Calculated properties

Formula; Space group; System; Theory; Remark; Result; observed
MnCN2; P-6m2; -; AM05; -; largest spin moment on one atom 4.282 μB; -
tetragonal Sr2CoWO6; -; -; r²SCAN; -; largest spin moment on one atom 2.677 μB; Sr2CoWO6 (P21/c): ordered moment 2.35 μB (powder, for Co, 4 K, neutron diffraction)
VOF2; Imm2; moments alternating up-down-up-down; r²SCAN+D3(BJ); -; "largest spin moment on one atom 1.061 μB; energy relative to the parallel start -0.318 meV per V atom"; -
Ag3NpO4; Fmmm; -; LDA+U; -; largest spin moment on one atom 1.754 μB; -
ScBiFe2O6; R3; ferromagnetically ordered; HISS; -; largest spin moment on one atom 4.070 μB; -
Mg2MnSe3; Imm2; at a pressure of 4 GPa; DFT-LDA; -; "largest spin moment on one atom 4.016 μB; magnetocrystalline anisotropy (positive for an easy axis) -0.018 meV/atom; magnetocrystalline anisotropy per volume (positive for an easy axis) -0.122 MJ/m³; orbital moment of the most magnetic element 0.015 μB"; -
Ba2LaRuO6; R-3; uniaxially strained by -0.8% along [1-100]; GGA-PBEsol; -; "largest spin moment on one atom 1.498 μB; energy relative to the unstrained cell -0.076 meV/atom; uniaxial stress, positive in tension 0.061 GPa"; unstrained Ba2LaRuO6 (P-1): ordered moment 1.96 μB (powder, for Ru, neutron diffraction)
InMnGaCl6; P312; ferromagnetically ordered; HSE; -; largest spin moment on one atom 4.549 μB; -
MnPb3O8; R-3m; -; r²SCAN+rVV10; -; "largest spin moment on one atom 2.977 μB; median energy of the optical transitions 4.221 eV"; -
Li2MnCl4; I-42m; +2.4% biaxial strain in the (001) plane, other dimensions held; DFT-LDA; -; "largest spin moment on one atom 4.167 μB; magnetocrystalline anisotropy (positive for an easy axis) -0.002 meV/atom; magnetocrystalline anisotropy per volume (positive for an easy axis) -0.017 MJ/m³; orbital moment of the most magnetic element 0.006 μB; energy relative to the unstrained cell 1.347 meV/atom; mean in-plane stress, positive in tension 0.703 GPa"; -
NiGaF5; Immm; -; r²SCANh; -; largest spin moment on one atom 1.828 μB; -
MgMnCl4; P2/m; -; r²SCAN+rVV10+SOC; -; "largest spin moment on one atom 4.521 μB; largest orbital moment on one atom, in size 0.001 μB"; -
C10H8Cl2CuI2N2; P-1; -; r²SCAN+D3(BJ)-ATM; -; largest spin moment on one atom 0.595 μB; -
PbFe4As10O22; P-1; biaxial ε∥ = -0.5%, (001) plane; r²SCAN+rVV10; not the ground state; largest spin moment on one atom 4.084 μB; -
CsFe2P2; I4/mmm; on the lattice of CsFe2As2; optB88-vdW; doubtful; largest spin moment on one atom 0.000 μB; -
wolframite-type MnMoO4; P2/c; on the lattice of MgMoO4; GGA-PBEsol; -; largest spin moment on one atom 4.142 μB; -